{"formula": "CuZrF₆ (copper(II) hexafluorozirconate)", "sg": "I4/m, #87", "xc": "HSE06", "net spin moment [μB/atom]": 0.1}
{"formula": "Ti4CoO8", "sg": "C2/m", "xc": "HSE06", "net spin moment [μB/atom]": 0.1}
{"formula": "Ba₂VO₃H", "sg": "Immm, #71", "xc": "r2SCAN+rVV10", "net spin moment [μB/atom]": 0.0}
{"formula": "Heusler MnCo₂Ge", "case": "-1.5% biaxial strain in the (001) plane", "xc": "PBEsol", "net spin moment [μB/atom]": 1.2, "measured": "unstrained MnCo2Ge (Fm-3m): saturation moment per atom 1.232 μB"}
{"formula": "Fe₄STe₃", "sg": "P4mm, #99", "case": "+4.5% biaxial strain in the (001) plane, other dimensions held", "xc": "LDA", "net spin moment [μB/atom]": 0.6}
{"formula": "Pt2NiCo3", "sg": "C2/m", "xc": "r2SCAN", "net spin moment [μB/atom]": 1.2}
{"formula": "MnFe₂PdPt₂", "sg": "P4mm, #99", "xc": "LDA", "remark": "not the ground state", "net spin moment [μB/atom]": 1.8}
{"formula": "NbFe2Si", "sg": "Fm-3m", "xc": "PBEsol+SOC", "net spin moment [μB/atom]": 0.2}
{"formula": "YFeIn", "sg": "C2/m, #12", "case": "at 4 GPa", "xc": "PBEsol", "net spin moment [μB/atom]": 0.1}
{"formula": "TiPtNiCd", "sg": "I4̄m2, #119", "case": "on the lattice of TiPtNiZn", "xc": "BEEF-vdW", "net spin moment [μB/atom]": 0.0}
{"formula": "FeIr4Al3", "sg": "P4/mmm", "xc": "PBEsol", "net spin moment [μB/atom]": 0.5}
{"formula": "cubic BaVO₃", "xc": "revTPSS", "net spin moment [μB/atom]": 0.2}
{"formula": "MoBO₄", "sg": "I4̄, #82", "xc": "HSE06", "net spin moment [μB/atom]": 0.2}
{"formula": "Co₂Ru₂NiAg", "sg": "Amm2, #38", "xc": "r2SCAN", "net spin moment [μB/atom]": 0.9}
{"formula": "RhCo4Ga5", "sg": "P4/mmm", "case": "-0.5% uniaxial strain along [001]", "xc": "BEEF-vdW", "net spin moment [μB/atom]": 0.1}
{"formula": "RhNi₇", "sg": "Fm3̄m, #225", "case": "-2.4% biaxial strain in the (001) plane, other dimensions held", "xc": "LDA", "net spin moment [μB/atom]": 0.5}
{"formula": "BaPbUCoO₆", "sg": "P4/nmm, #129", "xc": "PBEsol", "remark": "doubtful", "net spin moment [μB/atom]": 0.3}
{"formula": "Y₃Co₂Zn", "sg": "P4/mmm, #123", "xc": "r2SCAN", "net spin moment [μB/atom]": 0.2}
{"formula": "Co₅Cu", "sg": "P2/m, #10", "case": "-3% biaxial strain in the (010) plane", "xc": "PBEsol", "net spin moment [μB/atom]": 1.3}
{"formula": "VPt₄S₃Se₇", "sg": "P3m1, #156", "xc": "r2SCAN+D3(BJ)", "net spin moment [μB/atom]": 0.1}
{"formula": "CoNi₄Al₅", "sg": "P3m1, #156", "xc": "PBEsol", "net spin moment [μB/atom]": 0.1}
{"formula": "hexagonal FeGe", "sg": "P6/mmm", "xc": "LDA", "net spin moment [μB/atom]": 0.6, "measured": "FeGe (cubic B20, P213): saturation moment per atom 0.5 μB"}
{"formula": "Cs₄IrS₄", "sg": "C2/m, #12", "case": "-1.5% uniaxial strain along [100]", "xc": "r2SCAN+D3(BJ)", "remark": "not the ground state", "net spin moment [μB/atom]": 0.3}
{"formula": "VSn2Pt2S10", "sg": "P-3m1", "case": "on the lattice of VSn2Pt2Se10", "xc": "TASK", "net spin moment [μB/atom]": 0.1}